First-principles data

[PBE+D3(BJ)] Br2CdHgI2 (space group P-4m2), +3% biaxial strain in the (001) plane, other dimensions held: mean nearest-neighbour distance = 2.762 Å, shortest Cd–X distance (X in the first shell) = 2.828 Å, maximum first-shell bond length around cadmium = 2.828 Å
[PBEsol] O6Pb2ScV (space group Amm2): bulk modulus B_0 = 84 GPa
[PBEsol] SrRuO3 (space group I4/mcm), +1.5% biaxial strain in the (001) plane: N(E) within ~0.2 eV of E_F = 0.646 states/eV per atom, degree of spin polarisation around E_F = -18.17 %, max. atomic spin moment m_s = 0.981 Bohr magnetons, strain energy = 4.929 meV atom⁻¹, avg. in-plane stress (+ = tension) = 4.081 GPa [experiment: unstrained SrRuO3 (perovskite, Pnma): ordered moment = 1.4 μB (for Ru, neutron diffraction)]
[r2SCAN] MgO2Zn (space group Pmn21): computed energy gap = 2.2 eV [experiment: MgO2Zn (alloy, P63mc): band gap = 4.5 eV (film)]
[LDA] C3Ta2V (space group Immm) (remark: doubtful: it includes the strain energy of another functional's geometry): formation energy from the elements = -0.6 eV per atom
[mBJ] LiBiO3 (space group R-3): computed min. direct gap = 2.538 eV [experiment: LiBiO3 (Pccn): optical gap = 1.8 eV (diffuse reflectance)]
[PBEsol] MnAu2 (space group I4/mmm), -3% biaxial strain in the (001) plane: net magnetization = 1.3 μB/atom [experiment: unstrained MnAu2 (tetragonal, I4/mmm): saturation moment per atom = 1.13 μB (in a saturating field, field-induced ferromagnetic state, fields up to 300 kOe, pulsed-field magnetization)]
[r2SCAN] C15 ScAl2 (space group Fd-3m): N(E) within ~0.2 eV of E_F = 0.554 states/eV per atom